Computed values

At the r2SCAN+rVV10 level, CoNiCl6 (P-31m, No. 162) shows a net moment of 0.12 μB/atom.
At the WC level, Ru3Ge (Fm-3m, No. 225) (with the lattice vectors of Fe3Ge) shows a net moment of 0.00 μB/atom.
At the DFT (r2SCAN) level, LuVPO (Pmma, No. 51) (+2% isotropic strain within the (100) plane) shows a net moment of 0.00 μB/atom.
At the MS0 level, Ti4MnCu3 (P4/mmm, No. 123) shows a net moment of 0.34 μB/atom.
At the HSE12 level, BaInVF6 (P3m1) (spins 120° spiral) shows a net moment of 0.00 μB/atom.
According to DFT (PBEsol), WFe3 (P4/mmm, No. 123) has a net moment of 1.46 μB/atom.
According to DFT (LDA), Ba3Ni2O6 (I4/mmm) (-2.4% biaxial strain in the (100) plane) has a net moment of 0.09 μB/atom.
According to DD-RSH-CAM, Ni2SiO4 spinel (+3% isotropic strain within the (001) plane) has a net moment of 0.57 μB/atom.
At the DFT (PBEsol) level, FeAgO4 (I-4, No. 82) (+1.6% isotropic strain within the (100) plane) shows a net moment of 0.17 μB/atom.
At the DFT (PBEsol) level, Ag2CoSnS4 (I-4, No. 82) (+1% isotropic strain within the (001) plane) shows a net moment of 0.00 μB/atom.
Measurements on unstrained Fe2AlB2 (Cmmm) find a saturation moment per atom of 0.48 μB (2 K, saturation magnetisation). According to DFT (PBEsol), Fe2AlB2 MAB phase ([100], [001] shear strain component = +3.6%) has a net moment of 0.47 μB/atom.
According to DFT (PBEsol), ScMn2Ga5 (I4/mmm, No. 139) (AFM stacking of FM (101) layers) has a net moment of 0.00 μB/atom.
At the DFT (r2SCAN) level, Mn3Al2Si (Cmmm, No. 65) (remark: doubtful: it relaxed to a cell whose proportions differ from the given one's by over 8%) shows a net moment of 1.25 μB/atom.
At the r2SCAN+rVV10 level, MnGeO2 (Cmc2_1, No. 36) shows a net moment of 0.00 μB/atom.
At the DFT (r2SCAN) level, Hf2TiVO8 (Pmm2, No. 25) (uniaxial [010] strain of +1.6%, laterally clamped) shows a net moment of 0.08 μB/atom.
According to DFT (r2SCAN), Mg4ZrScFe2Rh8 (I4/mmm) has a net moment of 0.53 μB/atom.
At the DFT (r2SCAN) level, CuMn3Ag2 (Pm, No. 6) shows a net moment of 0.66 μB/atom.
In experiments on CrAs (zincblende, F-43m), the saturation moment per atom is 1.5 μB (film, 300 K, epitaxial on GaAs(001), field in plane, SQUID magnetometry). At the DFT (PBEsol) level, CrAs (I4_1md, No. 109) (with the lattice vectors of VAs) shows a net moment of 0.48 μB/atom.
At the hybrid DFT (HSE06) level, Mn2FeCoO4 (I-4) (remark: not the ground state) shows a net moment of 2.12 μB/atom.
At the DFT (r2SCAN) level, Mg2MoO4 (C2/c, No. 15) shows a net moment of 0.29 μB/atom.
At the hybrid DFT (HSE06) level, Pb2FeBiO6 (Fm-3m, No. 225) shows a net moment of 0.50 μB/atom.
At the r2SCAN+rVV10 level, Na2Cu2CrTe4 (C2/m) shows a net moment of 0.32 μB/atom.
According to HSE12s, Hf5Mn4Co (P4/mmm) (remark: doubtful: it relaxed to a cell whose proportions differ from the given one's by over 8%) has a net moment of 0.90 μB/atom.
At the TM level, Ba2IrScO6 (I4/mmm, No. 139) shows a net moment of 0.20 μB/atom.
At the PBE0 level, EuHCl (P4/nmm, No. 129) (uniaxial [110] strain of +1%, laterally clamped) shows a net moment of 2.33 μB/atom.
According to DFT (r2SCAN), CuRhF6 (R-3, No. 148) has a net moment of 0.25 μB/atom.
According to optB88-vdW, FeIrPdGa (F-43m, No. 216) (remark: doubtful) has a net moment of 0.84 μB/atom.
At the DFT (PBEsol) level, Os4FeGa5 (P4/mmm, No. 123) (+1.6% isotropic strain within the (110) plane) shows a net moment of 0.12 μB/atom.
According to DFT (r2SCAN), Ru3Co2Rh3 (Pmm2) (+1.5% shear strain between [010] and [001]) has a net moment of 0.60 μB/atom.
At the DFT (PBEsol) level, HfZrMoTiO8 (P222, No. 16) (-0.8% axial strain in the [010] direction) shows a net moment of 0.17 μB/atom.
Measurements on Co0.5Mn0.5B (alloy, Pnma) find a saturation moment per atom of 0.4245 μB (VSM). According to AM05, MnCoB2 (Pmc2_1, No. 26) has a net moment of 0.49 μB/atom.
According to DFT (r2SCAN), VPt2S6 (R-3, No. 148) (FM state) has a net moment of 0.12 μB/atom.